Compound	Space group	Case	Theory	Result	experiment
Mg5Zn2O7	Cmc21	(110) surface	DFT (r2SCAN)	ionization energy 6.05 eV	-
Mn3SnSb2	P63/mmc	-	DFT (r2SCAN)	density 6.81 g/cm³; energy above competing phases 12 meV/atom; cohesive energy 3.16 eV/atom; states at Fermi level 0.41 per eV per atom	-
Hg3O6S	P3_1, no. 144	-	r²SCAN+rVV10	formation energy -0.94 eV/atom	Hg3O6S (schuetteite, P3121): formation enthalpy -932.4 kJ/mol (298.15 K)
TlPO4	Pnma, no. 62	-	r²SCAN+rVV10	formation energy -1.80 eV/atom	-
Sc2BeSiO6	P2_1/c, no. 14	-	DFT (r2SCAN)	density 4.32 g/cm³; energy above competing phases 202 meV/atom; cohesive energy 6.61 eV/atom	-
Cs4TeO5	I4	-	hybrid DFT (HSE06)	theoretical least direct gap 3.62 eV; theoretical band gap with spin-orbit coupling 3.62 eV	-
Ga2ZrGe	Cmcm, no. 63	-	DFT (r2SCAN)	theoretical band gap 0.00 eV	-
NaInTe2	I-42d	-	HSE06+D3	volume 34.8 Å³/atom	NaInTe2 (I4/mcm): volume 31.53 Å³/atom (diffraction)
W5Sc2O2	I4/mmm, no. 139	-	r²SCAN+rVV10	bulk modulus 260 GPa	-
CsLiSe	P4/nmm	(001) surface	r²SCAN+rVV10	ionization energy 2.30 eV	-
Zr24O7N20	P-31m, no. 162	-	DFT (r2SCAN)	density 6.93 g/cm³; cohesive energy 7.17 eV/atom; states at Fermi level 0.307 per eV per atom	-
Be2PdRu	Pmma, no. 51	-	DFT (PBEsol)	density 8.74 g/cm³; energy above competing phases 72 meV/atom; states at Fermi level 0.57 per eV per atom	-